Formula	Space group	Case	Theory	Remark	Result	measured
Rb2CdF4	I4/mmm	-	AM05	without LO-TO splitting	maximum zone-center phonon frequency (no LO-TO splitting) 397 1/cm	-
Ga2AlBAs4	P3m1, trigonal	-	PET-OMat-S (machine-learned potential)	without LO-TO splitting	maximum zone-center phonon frequency (no LO-TO splitting) 587 1/cm	-
yttrium aluminum nitride (Y2AlN3)	Immm, orthorhombic	under biaxial strain of +1.6% in the (010) plane	r2SCAN+D3(BJ)-ATM	-	lowest ω_opt(Γ) (< 0 if imaginary) -284.2 1/cm; average high-frequency dielectric constant 7.682; directionally averaged long-wavelength refractive index 2.772	-
monoclinic Cu2SiS3	Cc, monoclinic	under biaxial strain of +3% in the (001) plane	HSE06	-	calculated bandgap 2.39 eV	unstrained Cu2SiS3 (Cc): band gap 2.56 eV (powder)